DFT results

* GaAl5As6 (Pmm2), neutral As vacancy (site 1 of 4), 24-atom cell, from the pure elements: PBEsol E_f 3.79 eV
* Ba3SrNb2O9 (P-3m1), titanium dopant on a niobium site, 1 of 4 replaced: MACE-MPA-0+D3(BJ) (machine-learned potential) substitution energy 0.19 eV
* wurtzite GaP (P63mc), (11-20) surface, 5.8 Å film: HSE06@PBE calculated smallest direct gap 2.233 eV; vs measured: GaP (P63mc): band gap 2.19 eV (nanostructure, film, 10 K, photoluminescence excitation)
* chalcopyrite CuGaSe2 (I-42d): LDA calculated smallest direct gap 0.162 eV; vs measured: band gap 1.7 eV (chalcopyrite)